1. Rb₂Sn₂O₃ (space group R3̄m, no. 166): DFT (r2SCAN) formation energy -1.6 eV/atom
2. KIn₃S₄ (space group I422, no. 97): hybrid DFT (HSE06) calculated least direct gap 2.66 eV
3. WSe2 with 40% WS2, doped with 10^20.7 cm⁻³ Ta, grown at 1100 °C with anion share 0.6: VASP (PBEsol) log10 of the holes per cm³ 20.70, supersaturation -0.327 eV
4. ZrTcP (space group P6̄2m, no. 189): DFT (PBEsol) formation energy -1.2 eV/atom
5. IrPtSnP (space group I4mm, no. 107): DFT (r2SCAN) density 10.63 g/cm³, energy above competing phases 361 meV/atom, cohesive energy 5.13 eV/atom, states at Fermi level 0.55 per eV per atom
6. Tl₃ZnF₅ (space group P1, no. 1): DFT (r2SCAN) volume 19 Å³/atom
7. HfO2: monoclinic HfO2 with 2 N and 1 O added, structure 7d63e1: our DFT code (PBEsol) energy from the start -3.22 eV
8. AgW₂N₃ (space group P6₃mc, no. 186): the learned potential PET-MAD, at its own relaxed structure and not DFT's volume in a learned potential, at its own relaxed structure 11.35 Å³ per atom, formation energy in a learned potential, at its own relaxed structures -0.252 eV per atom, energy above rivals in a learned potential, at its own relaxed structures 156 meV per atom
9. Cd₂PI (space group I4̄2d, no. 122): the study of doping limits (r2SCAN+rVV10, against HSE06's band edges) n-type doping limit below the conduction-band bottom 0.22 eV, p-type doping limit above the valence-band top 0.66 eV
10. CoIrZnGa (space group F-43m): DFT (r2SCAN) net magnetic moment 0.0 μB/atom
11. sulvanite-type copper tantalum sulfide: hybrid DFT (HSE06) calculated least direct gap 3.44 eV
12. ZnInIO₆(101̄0) slab (space group P321, no. 150): DD-RSH-CAM, with the vacuum from r2SCAN+rVV10 ionisation energy by DD-RSH-CAM 10.57 eV, electron affinity by DD-RSH-CAM 5.73 eV
13. Nd₃ScTi₄O₁₄ (space group R3̄m, no. 166): DFT (r2SCAN) (remark: 4f moments left out) net magnetic moment 0.0 μB/atom
14. NbRh₅(011̄2) slab (space group R3̄m, no. 166): DFT (PBE) surface energy 2.3 J/m2
15. ZrMo2O8 (space group P-3m1): DFT (r2SCAN) net magnetic moment 0.0 μB/atom
16. ReAlSi (space group Cmcm, no. 63): DFT (r2SCAN) volume 13 Å³/atom
17. CuBeBr3 (space group P2221): r2SCAN+rVV10 volume 24 Å³/atom
18. LiVF6 (space group R-3): r2SCAN+rVV10 volume 11 Å³/atom
19. Mo8B4H (space group P-42m): DFT (r2SCAN) volume 11 Å³/atom
20. LiTa₃N₄ (space group Pm3̄m, no. 221): DFT (r2SCAN) formation energy -1.2 eV/atom
21. Pb₃Ta₄O₁₃ (space group R3m, no. 160), Tl dopant on a Pb site: DFT (r2SCAN) width of the defect's emission band at half its height, at 300 K 0.55 eV, defect's Huang-Rhys factor 15.1
22. CsPt₂Sn (space group R3̄m, no. 166): DFT (PBE) formation energy -0.3 eV/atom
23. CsSb4O6Cl (space group P6/mmm): vdW-DF3-opt2 volume 23 Å³/atom
24. BaZnO2 (space group Cmcm), ion: Mn2+: a hybrid's calculation of manganese's light (HSE06 ΔSCF on r2SCAN+U's structure, scaled to measurement) energy of Mn²⁺'s emission 2.12 eV
25. ZrOF (space group P2₁/c, no. 14): hybrid DFT (HSE06) calculated band gap 0.7 eV
26. Ac₃Sn (space group Pm3̄m, no. 221): DFT (PBE) net magnetic moment 0.0 μB/atom
27. ZrNiGa(112̄1) slab (space group P6̄2m, no. 189): DFT (r2SCAN) (remark: on the ZrNi side of (11−21), nearest to Ni) energy of CH4's fragments side by side in r2SCAN -0.96 eV
28. Pd on Pd(100), at 430 K and 0.3 ML/s: VASP (PBE) terrace barrier 0.737 eV, descent barrier 0.901 eV, log10 of the islands per cm² 12.68, seed left bare at 1 ML 30.5 %, atoms swapped into the seed 0.0 %
29. TlHfSe2 (space group R-3m): r2SCAN+rVV10 net magnetic moment 0.0 μB/atom
30. B2 osmium monosilicide(210) slab: DFT (r2SCAN) surface energy 2.2 J/m2
31. Ba₂Pt₂SiI₂ (space group I4/mmm, no. 139): r2SCAN+rVV10 net magnetic moment 0.0 μB/atom
32. ZnBeS2 (space group P3m1), P on S's site: r2SCAN+rVV10, against HSE06's band edges defect's donor level, below the conduction-band bottom 4.20 eV, dopant's acceptor level above the valence-band top 0.77 eV, defect's deepest level, from the nearer band edge 0.77 eV